{"compound": "ordered Sn₀.₁₂₅Ge₀.₈₇₅", "space_group": "#25", "method": "PBEsol+D3(BJ)", "volume [Å³/atom]": 23.9}
{"compound": "Li2RhAl", "space_group": "F-43m", "measured": "volume 13.57 Å³/atom (diffraction)", "method": "PET-MAD-S 1.6 (machine-learned potential)", "volume [Å³/atom]": 13.2}
{"compound": "diamond cubic Sn", "measured": "volume 34.19 Å³/atom (diffraction)", "method": "PBEsol+SOC", "volume [Å³/atom]": 35.1}
{"compound": "Mn₂AlNbS₆", "space_group": "#146", "method": "DFT-PBE", "volume [Å³/atom]": 18.1}
{"compound": "Ba₂ZrTe₄", "space_group": "#139", "system": "(001) plane strained biaxially by -2.4%", "method": "DFT-PBEsol", "volume [Å³/atom]": 36.2}
{"compound": "LiHgB₂C₂", "space_group": "#164", "method": "DFT-PBE", "volume [Å³/atom]": 10.9}
{"compound": "Ag", "space_group": "Fm-3m", "measured": "volume 17.06 Å³/atom (diffraction)", "method": "SCAN", "volume [Å³/atom]": 16.9}
{"compound": "β-GaAlO₃", "space_group": "#12", "method": "DFT-PBE", "volume [Å³/atom]": 10.2}
{"compound": "Hf₂ZrSiO₈", "space_group": "#115", "method": "DFT-PBEsol", "volume [Å³/atom]": 10.4}
{"compound": "mitrofanovite Pt₃Te₄", "system": "(0001) plane strained biaxially by +3%", "measured": "unstrained Pt3Te4 (R-3m): volume 23.21 Å³/atom (diffraction)", "method": "r2SCAN+rVV10", "volume [Å³/atom]": 24.4}
{"compound": "Ba2Bi2O5", "space_group": "P21/c", "system": "-1.2% biaxial strain in the (001) plane", "method": "DFT-r2SCAN", "volume [Å³/atom]": 18.6}
{"compound": "ordered Si₀.₅Ge₂.₅Sb₄", "space_group": "#6", "method": "DFT-r2SCAN", "volume [Å³/atom]": 31.3}
{"compound": "TiSi", "space_group": "#65", "method": "DFT-PBE", "volume [Å³/atom]": 14.7}
{"compound": "SrSiN₂", "space_group": "#129", "measured": "SrSiN2 (P21/c): volume 13.81 Å³/atom (diffraction)", "method": "optB88-vdW", "volume [Å³/atom]": 12.9}
{"compound": "ZrMoN2", "space_group": "P-3m1", "system": "+1% biaxial strain in the (0001) plane", "method": "DFT-PBE", "volume [Å³/atom]": 11.3}
{"compound": "MgZn₂O₃", "space_group": "#146", "method": "rigid-ion Morse (force field)", "volume [Å³/atom]": 11.8}
{"compound": "ZrTi2N3", "space_group": "Immm", "system": "-1% biaxial strain in the (001) plane", "method": "MACE-MPA-0 (machine-learned potential)", "volume [Å³/atom]": 10.4}
{"compound": "wurtzite GaN", "system": "(11-20) plane strained biaxially by +1.5%", "measured": "unstrained GaN (P63mc): volume 11.52 Å³/atom (diffraction)", "method": "Tersoff (force field)", "volume [Å³/atom]": 11.6}
{"compound": "Ti4C3N", "space_group": "R-3m", "system": "+2.4% biaxial strain in the (0001) plane", "method": "DFT-PBEsol", "volume [Å³/atom]": 10.1}
{"compound": "V₅B₂Si", "space_group": "#140", "measured": "volume 11.38 Å³/atom (diffraction)", "method": "DFT (LDA)", "volume [Å³/atom]": 10.7}
{"compound": "Mg2Cd2SSeTe2", "space_group": "Pmm2", "method": "DFT-PBE", "volume [Å³/atom]": 30.6}
{"compound": "SnSiC2", "space_group": "R3m", "system": "+2.4% biaxial strain in the (0001) plane", "method": "RPBE+D3", "volume [Å³/atom]": 13.9}
{"compound": "SnSe", "space_group": "#216", "measured": "SnSe (Fm-3m): volume 27.27 Å³/atom (diffraction)", "method": "DFT (LDA)", "volume [Å³/atom]": 35.6}
{"compound": "Se", "space_group": "P3121", "system": "-1.2% biaxial strain in the (0001) plane", "measured": "unstrained Se (P3221): volume 27.10 Å³/atom (diffraction)", "method": "revPBE+D3(BJ)", "volume [Å³/atom]": 22.7}
{"compound": "La₃YC", "space_group": "#221", "method": "DFT-PBEsol", "volume [Å³/atom]": 28.9}
{"compound": "In2Al3P5", "space_group": "R3m", "method": "DFT-PBE", "volume [Å³/atom]": 22.9}
{"compound": "LuBa₂Cu₃O₆", "space_group": "#123", "system": "(110) plane strained biaxially by +1%", "measured": "unstrained LuBa2Cu3O6 (P4/mmm): volume 14.55 Å³/atom (diffraction)", "method": "PET-OMat-S (machine-learned potential)", "volume [Å³/atom]": 15.3}
{"compound": "ScInN2", "space_group": "Amm2", "method": "DFT-PBEsol", "volume [Å³/atom]": 11.9}
{"compound": "Nb₂TiRe", "space_group": "#10", "system": "(001) plane strained biaxially by -2.4%", "method": "DFT-PBEsol", "volume [Å³/atom]": 15.9}
{"compound": "AgCu₂Sn", "space_group": "#6", "method": "PET-OMAD-S (machine-learned potential)", "volume [Å³/atom]": 15.3}
{"compound": "Ba₃ZrSn₂O₉", "space_group": "#123", "system": "at p = 2 GPa", "method": "DFT-PBEsol", "volume [Å³/atom]": 14.2}
{"compound": "Y₂GeSiO₇", "space_group": "#8", "system": "(001) plane strained biaxially by -1%", "method": "DFT-PBEsol", "volume [Å³/atom]": 13.4}